Simulation summary

When ZrGeSiN4 in Imma (-0.5% biaxial strain in the (001) plane) is calculated with r2SCAN, the electron effective mass is 0.41 electron masses.
Experiment gives CuNbO3 (C2/m) a = 9.499, b = 8.439, c = 6.768 Å (powder X-ray diffraction, on the paper's own axes). We ran r2SCAN on CuNbO3 in C2/m (+0.5% uniaxial strain along [001]) and found that its lattice constant a is 9.528 Å, its lattice constant b is 8.533 Å, its lattice constant c is 6.783 Å, its density is 4.925 g/cm³, its mean distance to the nearest neighbour is 1.843 Å and its shortest distance from Cu to its first shell of neighbours is 1.799 Å.
When Pt$_7$W in Fm$\bar{3}$m, cubic is calculated with PBEsol, the shear modulus (Hill average) is 88.08 GPa, the Young's modulus (Hill average) is 240.8 GPa, the elastic constant C11 is 388.1 GPa, the elastic constant C12 is 257.6 GPa, the elastic constant C44 is 107.7 GPa and the Poisson's ratio (Hill average) is 0.367.
We ran PBEsol on AlScLa$_2$O$_6$ in C2/m, monoclinic and found that its transverse speed of sound in a polycrystal is 3.728 km/s and its elastic Debye temperature is 542.6 K.
When Sn$_2$AlIn$_2$Mg in Ibam, orthorhombic is calculated with PBEsol (remark: doubtful), the density of states within about 0.4 eV of the Fermi level is 0.348 states/eV per atom.
When InAu$_2$PdAg in P3m1, trigonal (on the lattice of CoPdAu2In) is calculated with PBEsol, the mean distance to the nearest neighbour is 2.640 Å and the mean distance from the Ag site to its 6 nearest neighbours is 2.603 Å.
When MoZrSi$_2$C$_4$ in P3m1, trigonal (P3m1 order with 10% unlike pairs) is calculated with mBEEF (remark: doubtful: the average over energy may be far from the value at the Fermi level itself, and can even change the other way), the density of states within about 0.4 eV of the Fermi level is 0.264 states/eV per atom.
We ran PBEsol+D3(BJ) on stannite CdCu$_2$GeSe$_4$ (-2% biaxial strain in the (001) plane) and found that its energy relative to the unstrained cell is 4.054 meV/atom and its mean in-plane stress, positive in tension is -1.432 GPa.
We ran r2SCAN on SnRh$_{10}$Ge$_5$ in Pm, monoclinic and found that its shortest distance from Sn to its first shell of neighbours is 2.637 Å and its longest distance from Sn to its first shell of neighbours is 3.164 Å.
We ran PBEsol on In$_6$AgAuNi$_4$ in P2/m, monoclinic and found that its calculated band gap is 0.00 eV.
When AlCd$_2$NaTe$_4$ in I$\bar{4}$2m, tetragonal is calculated with MACE-MPA-0+D3(BJ) (machine-learned potential) (remark: doubtful: it relaxed to a cell whose proportions differ from the given one's by over 8%), the volume is 33.8 Å³ per atom.
We ran PBEsol on Co$_2$LaMgSb$_2$ in P$\bar{3}$m1, trigonal (remark: without LO-TO splitting) and found that its highest zone-center phonon is 316 cm⁻¹.
We ran HSE06 on Zr2FeSi2 in C2/m and found that its bulk modulus is 171 GPa.
We ran rSCAN on Hg$_3$BeSe$_2$Te$_2$ in Pmm2, orthorhombic and found that its reflectance at 589 nm is 32.16 %, its refractive index at 589 nm is 3.361, its extinction coefficient at 589 nm is 0.893, its refractive index at 193 nm is 1.823 and its extinction coefficient at 193 nm is 1.925.
We ran rVV10 on C10H10AgN2S8 in P-1 and found that its density of states within about 0.4 eV of the Fermi level is 0.180 states/eV per atom.
As measured, Sn (Fd-3m) has a band gap of 0 eV (at an unstated temperature). We ran HSE06 on Sn in C2/m and found that its calculated band gap is 0.28 eV.
We ran PBEsol+DMFT on Al$_3$Cu$_2$Co in P$\bar{3}$m1, trigonal and found that its largest lasting moment of a d shell in the paramagnet is 0.114 μB, its largest instantaneous moment of a d shell is 1.298 μB and its mass enhancement of the quasiparticles is 1.181.
When Ga$_2$Au$_2$ZrMg$_2$ in R$\bar{3}$m, rhombohedral is calculated with PBEsol, the formation energy is -0.52 eV per atom.
When PdCoSrO$_6$ in P$\bar{3}$1m, trigonal (+1% uniaxial strain along [0001]) is calculated with r2SCAN, the largest spin moment on one atom is 1.136 μB and the uniaxial stress, positive in tension is 0.867 GPa.
When Mo$_3$NbHf$_2$ in R$\bar{3}$m, rhombohedral is calculated with r2SCAN+SOC (remark: doubtful: it includes the strain energy of another functional's geometry), the formation energy is -0.14 eV per atom.
We ran PBEsol on Co2RuNiCu3 in Fmm2 (I4mm order with 40% unlike pairs) and found that its volume is 11.2 Å³ per atom.
When Mn$_3$VTa$_2$ in P6$_3$/mmc, hexagonal is calculated with r2SCAN (remark: doubtful), the density of states within about 0.4 eV of the Fermi level is 0.781 states/eV per atom, the spin polarisation near the Fermi level is 26.13 % and the largest spin moment on one atom is 2.178 μB.
We ran r2SCAN+D3(BJ) on W$_2$Nb$_2$S$_7$Se in P3m1, trigonal and found that its lattice constant a is 3.260 Å, its lattice constant c is 24.71 Å, its density is 6.256 g/cm³, its mean distance to the nearest neighbour is 2.447 Å, its shortest distance from Se to its first shell of neighbours is 2.571 Å and its longest distance from Se to its first shell of neighbours is 2.571 Å.
We ran r2SCAN on Fe$_3$Pt$_2$Co$_3$ in R$\bar{3}$m, rhombohedral and found that its density is 11.94 g/cm³, its mean distance to the nearest neighbour is 2.531 Å, its lattice constant a is 4.162 Å, its lattice constant c is 20.43 Å and its mean distance from the Fe site to its 8 nearest neighbours is 2.550 Å.